{"formula": "rhombohedral potassium lanthanum sulfide (KLaS2)", "sg": "R-3m", "xc": "HSE06", "remark": "without LO-TO splitting", "top zone-centre optical mode [cm^-1]": 245}
{"formula": "triclinic CaGe2O5", "sg": "P-1", "case": "under biaxial strain of +2% in the (100) plane", "xc": "r2SCAN", "remark": "without LO-TO splitting", "top zone-centre optical mode [cm^-1]": 840}
{"formula": "MoB2", "sg": "P63/mmc", "xc": "r2SCAN", "remark": "without LO-TO splitting", "top zone-centre optical mode [cm^-1]": 912}
{"formula": "tetragonal aluminum tantalate (AlTaO4)", "sg": "I41md", "xc": "r2SCAN", "remark": "without LO-TO splitting", "top zone-centre optical mode [cm^-1]": 891}
{"formula": "orthorhombic sodium peroxide (NaO)", "sg": "Cmce", "xc": "r2SCAN", "remark": "without LO-TO splitting", "top zone-centre optical mode [cm^-1]": 862, "lab value": "NaO (P-62m): highest zone-centre phonon 793 cm⁻¹ (powder, Raman spectroscopy)"}
{"formula": "hcp silver", "sg": "P63/mmc", "case": "under +1.5% shear between [11-20] and [0001]", "xc": "EAM (force field)", "remark": "without LO-TO splitting", "top zone-centre optical mode [cm^-1]": 172}
{"formula": "CsAgPo", "sg": "P4/nmm", "case": "+1% biaxial strain in the (001) plane", "xc": "r2SCAN", "remark": "without LO-TO splitting", "top zone-centre optical mode [cm^-1]": 84}
{"formula": "orthorhombic HfSnGe2O8", "sg": "Cmm2", "xc": "PBEsol", "remark": "without LO-TO splitting", "top zone-centre optical mode [cm^-1]": 798}
{"formula": "AgNiSn", "sg": "P42/mmc", "xc": "PBEsol", "remark": "without LO-TO splitting", "top zone-centre optical mode [cm^-1]": 251}
{"formula": "monoclinic Ag2HgSiS2Se2", "sg": "C2", "xc": "PET-OMat-S (machine-learned potential)", "remark": "without LO-TO splitting", "top zone-centre optical mode [cm^-1]": 472}
{"formula": "trigonal Mg3Mn2HgS6", "sg": "P3m1", "xc": "MACE-MPA-0 (machine-learned potential)", "remark": "not the ground state; without LO-TO splitting", "top zone-centre optical mode [cm^-1]": 342}
{"formula": "tetragonal AgGa4AlSe8", "sg": "P-42m", "xc": "r2SCAN", "remark": "without LO-TO splitting", "top zone-centre optical mode [cm^-1]": 362}